Q: What does DFT-PBE give for NbTiCSi in P4/mmm (at 3 GPa)?
A: The cell volume per atom is 13.5 Å³/atom.

Task: estimate the PBE+D3(BJ) result for FePSe3 in R-3 (at 6 GPa) (remark: doubtful).
Answer: cell volume per atom 16.8 Å³/atom
In the lab, FePSe3 (R3) at ambient pressure shows a volume of 22.43 Å³/atom (diffraction).

Q: What does DFT-PBEsol give for GaB2PAs2 in P3m1 (remark: without LO-TO splitting)?
A: The highest phonon wavenumber at q = 0 (without LO–TO splitting) is 662 cm-1.

Q: What does SevenNet-0+D3(BJ) (machine-learned potential) give for ordered InP0.5As0.5 in R3m, No. 160?
A: The cell volume per atom is 26.8 Å³/atom.